Calculated properties

Experiment gives NiB2O4 (C2/c) a = 9.246, b = 5.523, c = 4.429 Å (diffraction structure determination, on the paper's own axes). When NiB2O4 (C2/c, #15) (magnetic configuration: parallel) is calculated with DFT (PBEsol), the lattice parameter along the a axis is 9.237 Å, the b-axis length is 5.485 Å, the c-axis lattice parameter is 4.415 Å, the calculated density is 4.516 g/cc and the mean nearest-neighbor separation is 1.546 Å.
We ran r2SCAN+D3(BJ) on C4N5Se3 (P-1, #2) (biaxially strained by -1% in the (001) plane) and found that its lattice parameter along the a axis is 4.231 Å, its b-axis length is 8.496 Å, its c-axis lattice parameter is 10.19 Å, its calculated density is 3.415 g/cc, its mean nearest-neighbor separation is 1.475 Å and its shortest C nearest-neighbour distance is 1.317 Å.
We ran r2SCAN meta-GGA on Ca4Pt4AlCd (Pmmm, #47) and found that its lattice parameter along the a axis is 4.293 Å, its b-axis length is 5.800 Å, its c-axis lattice parameter is 8.789 Å, its calculated density is 8.196 g/cc and its mean nearest-neighbor separation is 2.791 Å.
When KAgHgS2 (P-1, #2) is calculated with DFT (PBEsol), the lattice parameter along the a axis is 4.154 Å, the b-axis length is 7.743 Å, the c-axis lattice parameter is 8.833 Å, the calculated density is 5.204 g/cc and the mean nearest-neighbor separation is 2.598 Å.